First-principles data

| Formula | Space group | measured | Method | G_iso [GPa] | Orientation-averaged Young's modulus [GPa] | Polycrystalline Poisson's ratio ν | Stiffness matrix element C11 [GPa] | Stiffness matrix element C12 [GPa] | Stiffness matrix element C13 [GPa] |
|---|---|---|---|---|---|---|---|---|---|
| orthorhombic YCu2 | Imma | - | rev-vdW-DF2 | 22.6 | 62.4 | 0.380 | 134 | 62.3 | 90.7 |
| cubic perovskite potassium zinc fluoride | - | shear modulus 39.2 GPa (cubic perovskite, 295 K, Hill average of measured single-crystal elastic constants, ultrasonic pulse), Poisson's ratio 0.289 (cubic perovskite, 295 K, Hill average of measured single-crystal elastic constants, ultrasonic pulse), C11 134.5 GPa, C12 52.7 GPa | SCAN | 41.7 | 108 | 0.298 | 160 | 53.9 | 53.9 |